{"compound": "MnNi6In", "space_group": "P4/mmm, #123", "method": "r2SCAN", "single-crystal elastic constant C11 [GPa]": 245, "single-crystal elastic constant C12 [GPa]": 142, "single-crystal elastic constant C13 [GPa]": 146, "single-crystal elastic constant C33 [GPa]": 236, "single-crystal elastic constant C44 [GPa]": 119, "single-crystal elastic constant C66 [GPa]": 122}
{"compound": "TlBaNpS4", "space_group": "I4mm, #107", "system": "237Np Mössbauer spectrum", "method": "r2SCAN+rVV10", "Np Mössbauer shift δ (w.r.t. NpAl2) [mm/s]": -23}
{"compound": "C10H14B2Cl4N2O4Pd", "space_group": "P-1, #2", "method": "r2SCAN+rVV10", "average volume per atom [A^3/atom]": 11, "lab value": "volume = 11.42 Å³/atom (100 K, diffraction)"}
{"compound": "CsRbLiI3", "space_group": "Cmcm, #63", "method": "r2SCAN+rVV10", "energy separation ΔE to the next valence band [eV]": 0.00}
{"compound": "Sr2RhAg2", "space_group": "C2/m, #12", "method": "r2SCAN", "free-carrier plasma energy without interband screening [eV]": 3.00, "minimum Drude plasma frequency over polarization directions [eV]": 2.39, "lowest volume plasmon energy E_p [eV]": 7.35, "plasmonic FOM (−Re ε/Im ε) at 633 nm": 0.08, "solar absorptance of an opaque sample [%]": 47, "T_lum (film thickness 10 nm) [%]": 35}
{"compound": "Mo2NiP3", "space_group": "C2/m, #12", "method": "r2SCAN", "reflectance at 450 nm [%]": 48, "reflectance at 550 nm [%]": 53, "reflectance at 633 nm [%]": 52, "reflectance at 650 nm [%]": 53}
{"compound": "TiTaC2", "space_group": "R-3m, #166", "method": "r2SCAN", "remark": "metallic, and in good metals electrons carry most of the heat", "electron thermal conductivity k_e at 300 K (WF law) [W/(m·K)]": 48, "K/μ": 1.34, "v_l [km s⁻¹]": 7.77, "transverse wave speed c_T [km s⁻¹]": 4.76, "average elastic wave velocity v_m [km s⁻¹]": 5.25, "T_D [K]": 711, "κ_L,min [W/(m·K)]": 2.0}
{"compound": "CeUBr2Cl4", "space_group": "Pm, #6", "method": "r2SCAN+U shifted to the HSE06 gap", "theoretical optical absorption onset relative to E_g [eV]": 0.00, "direct-transition absorption onset at α = 10 × 10⁴ cm⁻¹ [eV]": 5.66, "direct-transition absorption coefficient α(589 nm) [per μm]": 0.00, "theoretical maximum power conversion efficiency of a 0.5 μm thick solar cell from direct absorption [%]": 3.5}
{"compound": "YCuSnSe2S", "space_group": "Cmcm", "method": "r2SCAN+SOC", "energy separation of the spin-split valence bands [meV]": 0.00, "valence-band spin-splitting strength α_v [eV Å]": 0.00, "conduction band spin-splitting energy [meV]": 0.00, "spin-splitting parameter α of the conduction band [eV Å]": 0.00}
{"compound": "La2TiPt4Si3", "space_group": "P-4m2, #115", "method": "r2SCAN", "remark": "metallic, and in good metals electrons carry most of the heat", "K/μ": 2.95, "v_l [km s⁻¹]": 4.54, "transverse wave speed c_T [km s⁻¹]": 2.19, "average elastic wave velocity v_m [km s⁻¹]": 2.46, "T_D [K]": 276, "κ_L,min [W/(m·K)]": 0.70}
{"compound": "YPt2Zn", "space_group": "Pnma, #62", "method": "r2SCAN", "Y 4d PDOS at E_F (states/eV/Y atom)": 0.74, "Pt 5d PDOS at E_F (states/eV/Pt atom)": 0.19, "Zn 3d PDOS at E_F (states/eV/Zn atom)": 0.015}
{"compound": "CuCd2TeO6", "space_group": "C2/m, #12", "method": "r2SCAN", "energy above hull (E_hull) [meV/atom]": 26, "cohesion energy [eV atom⁻¹]": 3.68, "theoretical density [g/cc]": 7.07, "E_form (SOC) [eV atom⁻¹]": -1.135}